First-principles data

At the DFT (PBE) level, the (001) surface plane of Au3Ag2 intermetallic [No. 71] (21.5 Å film) shows a work function of 4.0 eV.

According to DFT (PBEsol), Au substituting for Pb (next to 6 S) in Pb4S3Se [R-3m] (6.25% Au) has a lattice parameter along the a axis of 4.168 angstrom, a length of lattice vector c of 41.11 angstrom, an avg. dopant–NN distance (6 neighbors) of 2.849 angstrom and a per-atom volume change ΔV/V_0 of -1.596 %.

According to DFT (PBEsol), the (110) surface of θ-Al2O3 [C2/m] (11.3 Å film) has an E_vac − E_CBM of 2.8 eV. In the lab, Al2O3 (phase not stated) shows an electron affinity of 1.92 eV.

According to DFT (PBEsol), the K2ClBr(11-20) surface [No. 166] (4.5 Å film) has a computed direct gap E_g,dir of 4.342 eV.

According to DFT-LDA, FeW3Co2Ni2 [Cmm2] has an E_f of 0.0 eV per atom.

According to WC, the (110) surface of WMo [P4/mmm] (4.5 Å film) has an average DOS within approximately ±0.2 eV of the Fermi level of 0.920 states/eV per atom.

At the PET-OMat-S (machine-learned potential) level, ScInN2 [R-3m] shows a bulk modulus K of 176 GPa.

At the r2SCAN+D3(BJ) level, the Nb2As3P(010) surface [No. 8] (5.0 Å film) shows a work function of 4.4 eV.

At the r2SCAN+D4 level, a 2D form of aluminium oxyfluoride [No. 59] (3 layers) shows an IP of 8.4 eV.

At the PBE+D3 level, a 2D form of romarchite (stannous oxide) (4 layers) shows a computed energy band gap of 0.3 eV. In experiments on SnO (P4/nmm), the optical gap is 4.2 eV (nanostructure, 1 layer, electron energy-loss onset).

At the DFT (PBEsol) level, the (11-20) surface of CdMgSSe [P3m1] (8.3 Å film) shows a surface energy per unit area of 0.4 J m⁻².

According to rVV10, a 2D form of GeSb2Se2Te2 [No. 160] (2 layers) has a mean NN distance of 2.934 angstrom, a thickness d from the bottommost to the topmost atom of 24.68 angstrom and a mean interlayer distance of 13.75 angstrom.

According to PET-OMAD-S (machine-learned potential), Ti2Mo2CN [No. 119] has a lowest zone-center optical phonon frequency (negative if imaginary) of 135.4 1/cm.

At the PET-OMat-S (machine-learned potential) level, the (100) surface of PtPb4 [P4/nbm] (6.7 Å film) shows a surface energy per unit area of 0.2 J m⁻².

According to r2SCAN meta-GGA, lanthanum hafnium oxide pyrochlore has a harmonic mean of the directional hole effective masses of 0.750 m₀ and a maximum zone-centre phonon frequency ω_max of the modelled cell of 755.9 1/cm.

According to HSE06@PBE, the dilithium metasilicate(110) surface [No. 36] (14.0 Å film) has a computed direct gap E_g,dir of 5.928 eV.